Calculated properties

ZnIn2SnSb4 [Pmm2] | PBEsol | reflectance at 589 nm: 41.81 % | index of refraction at 589 nm: 3.925 | extinction coefficient k at 589 nm: 1.651 | index of refraction at 193 nm: 0.707 | extinction coefficient k at 193 nm: 2.015
triclinic C32H34N2O2S2 [P-1] | r2SCAN+rVV10 | V/N: 8.9 Å³ per atom; vs measured: volume 9.44 Å³/atom (173 K, diffraction)
Au6InAl [P4/mmm] | MACE-MPA-0 (machine-learned potential) (remark: without LO-TO splitting) | ω_max(Γ): 176 1/cm
AuCu3-type NpGa3 | PBEsol | largest on-site spin moment: 3.483 μB; vs measured: ordered moment 1.5 μB (for Np, Mössbauer spectroscopy)